Calculations on a 2D sheet of NbW<sub>3</sub>S<sub>8</sub> (uniaxial ε = +2.4% along the shortest lattice translation) with DFT-PBEsol yield a density of states within about 0.2 eV of the Fermi level of 0.285 states/eV per atom, an energy relative to the unstrained cell of 6.255 meV/atom and a uniaxial stress, positive in tension of 2.916 N/m. As measured, AgGaS2 (I-42d) has a volume of 21.15 Å³/atom (diffraction). Calculations on chalcopyrite silver gallium sulfide (initial symmetry: Cc (No. 9)) with PBE+D3 yield a volume of 21.4 Å³ per atom. When unstrained PbS (Fm-3m) is measured, the highest zone-centre phonon is 65.04 cm⁻¹ (300 K, zone-centre TO phonon). Calculations on galena (lead sulfide) [Fm-3m] ((001)-plane biaxial strain: +0.5%) with DFT (LDA) (remark: without LO-TO splitting) yield a highest zone-center phonon of 59 cm⁻¹. With DFT-PBE, we obtain for Mg<sub>2</sub>ScV [Pmmm] (AFM, alternating (001) planes) a lattice constant a of 4.095 Å, a lattice constant b of 4.731 Å, a lattice constant c of 4.268 Å, a density of 2.902 g/cm³ and a mean distance to the nearest neighbour of 2.957 Å. With DFT-PBEsol, we obtain for FeMnB [Ima2] a magnetic moment of 0.43 μB per atom. Calculations on AlYO3 [P3m1] with DFT (LDA) (remark: without LO-TO splitting) yield a highest zone-center phonon of 733 cm⁻¹. With DFT-r2SCAN, we obtain for MgCd<sub>2</sub>ZnS<sub>4</sub> [P3m1] (+2% uniaxial strain parallel to [1-100]) a mean transverse strain of -0.673 %. With MACE-MPA-0 (machine-learned potential), we obtain for Fe<sub>3</sub>Cu<sub>4</sub>In [Pmmm] a formation energy of 0.16 eV per atom. With DFT-PBE, we obtain for PdAuSn<sub>8</sub> [C222] ((001)-plane biaxial strain: +1%) a volume of 25.7 Å³ per atom. Calculations on Ga2NP [P3m1] with PET-MAD-S 1.6+D3(BJ) (machine-learned potential) yield a formation energy of -0.36 eV per atom. Calculations on Co<sub>2</sub>PdPtCu<sub>4</sub> [P4mm] with SevenNet-0 (machine-learned potential) yield a formation energy of 0.04 eV per atom. With DFT-PBEsol, we obtain for BaPb3Al2Bi2O12 [I4mm] (on the lattice of BaPb3Al2Nb2O12) a density of states within about 0.4 eV of the Fermi level of 0.043 states/eV per atom. Calculations on Si<sub>2</sub>CGe [Pm] ((001)-plane biaxial strain: -1.5%) with DFT-PBEsol yield a density of states within about 0.4 eV of the Fermi level of 0.141 states/eV per atom, an energy relative to the unstrained cell of 6.212 meV/atom and a mean in-plane stress, positive in tension of -4.171 GPa. Calculations on Pb3ZrTi2O9 [Pm] (+1% biaxial strain in the (010) plane) with DFT-PBEsol yield a lattice constant a of 5.846 Å, a lattice constant b of 3.936 Å, a lattice constant c of 9.025 Å, a density of 7.903 g/cm³, a mean distance to the nearest neighbour of 2.020 Å and a shortest distance from Ti to its first shell of neighbours of 1.746 Å. Calculations on ReO3-type tungsten trioxide ((001)-plane biaxial strain: -0.5%) with DFT-PBE yield an energy relative to the unstrained cell of 1.820 meV/atom and a mean in-plane stress, positive in tension of -3.399 GPa. With DFT-r2SCAN, we obtain for Li<sub>3</sub>CoNi<sub>4</sub>O<sub>8</sub> [C2/m] a magnetic moment of 0.38 μB per atom.